MnCo₄Ga₂Al in P4/mmm / r²SCAN / net magnetic moment: 0.00 μB/atom
GdCo4B in P6/mmm / r²SCAN / density: 8.99 g/cm³ / energy above competing phases: 49 meV/atom / cohesive energy: 5.04 eV/atom / states at Fermi level: 0.99 per eV per atom
VMnP in Pnma / PBE, unrelaxed / mean altermagnetic splitting in PBE: 0.057 eV / largest altermagnetic splitting in PBE: 0.33 eV / spin polarisation of a current along its best direction in PBE: 19 % / largest site moment in PBE: 1.52 μB
Hf₂NiCu in Pm, NSP calculation / GGA-PBE / formation energy: -0.30 eV/atom
KCd₂BS₄ in I-42m / r²SCAN+rVV10 / density: 3.98 g/cm³ / energy above competing phases: 54 meV/atom / cohesive energy: 3.62 eV/atom
NaTaSe₂ in P6₃/mmc / HSEsol / calculated band gap: 0.88 eV
GdIBr in P-3m1 / r²SCAN+rVV10 / formation energy: -1.74 eV/atom
Al2CrSe2S2 in C2/m / r²SCAN+rVV10 / largest atomic moment: 3.47 μB / magnetisation: 0.00 T / lead of parallel spins over the best other order: -1 meV per magnetic atom
Cs₂La₃SbTe₄ in R-3m / r²SCAN+rVV10 / density: 5.31 g/cm³ / energy above competing phases: 4 meV/atom / cohesive energy: 4.41 eV/atom
BaAu₂S₂ in I4₁/amd / GGA-PBE / calculated band gap: 1.68 eV; vs measured: optical gap 2.49 eV (at an unstated temperature)
Na₂Ti₃O₇ in P2₁/m / r²SCAN / net magnetic moment: 0.00 μB/atom
PbICl in P4/nmm / r²SCAN+rVV10 / energy above competing phases: 15 meV/atom
NaScO₂ in I4₁/amd / HSE06 / calculated band gap: 5.36 eV
MnSn(BO₃)₂ in R-3 / r²SCAN+U / density: 4.77 g/cm³ / energy above competing phases: -22 meV/atom; vs measured: density 4.73 g/cm³ (tusionite)
KHCO₃ in P2₁/c / HSE06 / calculated least direct gap: 7.20 eV
SrLa2H8 in Immm / HSE06 / calculated band gap: 2.12 eV
BiI3 in P63/mcm / r²SCAN+rVV10 / formation energy: -0.47 eV/atom; vs measured: BiI3 (trigonal, D0_5 type, R-3): formation enthalpy -150.6 kJ/mol (298.15 K)
HfCo₂B₂ in Fddd / r²SCAN / formation energy: -0.40 eV/atom
CsK₂FeH₆ in I4/mmm / r²SCAN / largest atomic moment: 0.87 μB / magnetisation: 0.00 T / lead of parallel spins over the best other order: -339 meV per magnetic atom
SrMnAsH in P4/nmm / r²SCAN / formation energy: -0.90 eV/atom
orthorhombic BeSiN2 in Pna21 / DD-r²SCANH / calculated band gap: 7.53 eV
Rb₂NaGdCl₆ in I4/m / r²SCAN / formation energy: -2.41 eV/atom
LiFeP in P4/nmm / GGA-PBEsol / formation energy: -0.71 eV/atom
Cs₂CuNbSe₄ in Fddd / r²SCAN+rVV10 / shear modulus: 7 GPa / Young's modulus: 18 GPa